- L12 Ni₃Ge, +1.6% uniaxial strain along [111]: GGA-PBEsol cell volume per atom 11.0 Å3/atom
- LaScO₃ (lanthanum scandium oxide) in #187, at 6 GPa: rev-vdW-DF2 cell volume per atom 17.7 Å3/atom; vs experimental value: LaScO3 (Pnma) at ambient pressure: volume 13.31 Å³/atom (diffraction)
- hcp Ru in P63/mmc: SCAN cell volume per atom 13.4 Å3/atom; vs experimental value: volume 13.57 Å³/atom (diffraction)
- B2 ruthenium monoaluminide: GGA-PBEsol cell volume per atom 13.2 Å3/atom; vs experimental value: volume 13.39 Å³/atom (diffraction)
- RbS3Cl in R3m: r²SCAN cell volume per atom 31.0 Å3/atom
- Cu₃AlGa₂O₆ in #12: PET-OMAD-S (machine-learned potential) cell volume per atom 10.6 Å3/atom
- NbP in I41md, at 3 GPa: PET-OMAD-S (machine-learned potential) cell volume per atom 15.3 Å3/atom
- BaAlGeH in #156: LDA cell volume per atom 20.2 Å3/atom; vs experimental value: volume 21.32 Å³/atom (300 K, diffraction)
- NaLi2Sb in Fm-3m: LAK cell volume per atom 19.9 Å3/atom
- Al (aluminium) in #225, -0.5% biaxial strain in the (110) plane: GGA-PBEsol (remark: doubtful: the k-mesh, or the interpolation on it, may be too coarse) cell volume per atom 16.1 Å3/atom; vs experimental value: unstrained Al (Fm-3m): volume 16.60 Å³/atom (diffraction)
- BaCO₃ (barium carbonate) in #160: PBE+D3(BJ) cell volume per atom 15.2 Å3/atom; vs experimental value: BaCO3 (Pnma): volume 15.19 Å³/atom (diffraction)
- NaCl-type strontium monosulfide: r²SCAN cell volume per atom 27.6 Å3/atom; vs experimental value: volume 27.26 Å³/atom (diffraction)
- CdZnSe₂ in #115, -2% uniaxial strain along [001]: GGA-PBEsol cell volume per atom 25.0 Å3/atom
- rutile SnO2 in P42/mnm, at 12 GPa: revPBE+D3 cell volume per atom 12.1 Å3/atom; vs experimental value: SnO2 (P42/mnm) at ambient pressure: volume 11.97 Å³/atom (diffraction)
- monteponite (cadmium monoxide), at 8 GPa: BLYP cell volume per atom 13.4 Å3/atom; vs experimental value: CdO (Fm-3m) at ambient pressure: volume 12.94 Å³/atom (diffraction)
- SrMg₂N₂ in #164, +0.8% biaxial strain in the (0001) plane: LDA cell volume per atom 14.0 Å3/atom
- LiH in Fm-3m, at 20 GPa: r2SCAN+D3(BJ) cell volume per atom 5.7 Å3/atom; vs experimental value: LiH (Fm-3m) at ambient pressure: volume 8.16 Å³/atom (diffraction)
- NbTiMo2 in Fm-3m: PET-MAD-S 1.6 (machine-learned potential) cell volume per atom 16.5 Å3/atom
- β-H₂CdO₂, +1% biaxial strain in the (0001) plane: PBEsol+D3 cell volume per atom 9.3 Å3/atom; vs experimental value: unstrained H2CdO2 (Cm): volume 9.85 Å³/atom (diffraction)
- zinc blende aluminium antimonide, -1.5% uniaxial strain along [001]: SCAN cell volume per atom 29.3 Å3/atom; vs experimental value: unstrained AlSb (F-43m): volume 28.86 Å³/atom (diffraction)
- La₂O₂Se (lanthanum oxyselenide) in #164, +0.75% uniaxial strain along [0001]: GGA-PBEsol cell volume per atom 20.2 Å3/atom; vs experimental value: unstrained La2O2Se (P-3m1): volume 20.44 Å³/atom (diffraction)
- PdZnF₆ in #148: PET-OMAD-S (machine-learned potential) cell volume per atom 12.3 Å3/atom; vs experimental value: volume 12.10 Å³/atom (diffraction)
- AlB₃N₄ in #215: vdW-DF cell volume per atom 7.2 Å3/atom
- rock-salt ScN in Fm-3m: LDA cell volume per atom 10.9 Å3/atom; vs experimental value: volume 11.39 Å³/atom (diffraction)